How well do first-principles methods describe Zr2TlC MAX phase?

Density. Calculations give 9.02 g/cm³ with r²SCAN+rVV10, 8.93 g/cm³ with DFT-r2SCAN and 9.168 g/cm³ with DFT-PBEsol. Experiment gives 9.17 g/cm³ (M2AX (211 MAX phase), theoretical density from lattice parameters).

Lattice constant c. Calculations give 14.87 Å with DFT-PBEsol and 15 Å with DFT-r2SCAN. Experiment gives 14.79 Å (Cr2AlC type (H-phase)) and 14.78 Å (experimental value quoted in a DFT paper's table).

Lattice constant a. Calculations give 3.34 Å with DFT-PBEsol and 3.38 Å with DFT-r2SCAN. In the lab it is 3.36 Å (M2AX (211 MAX phase)).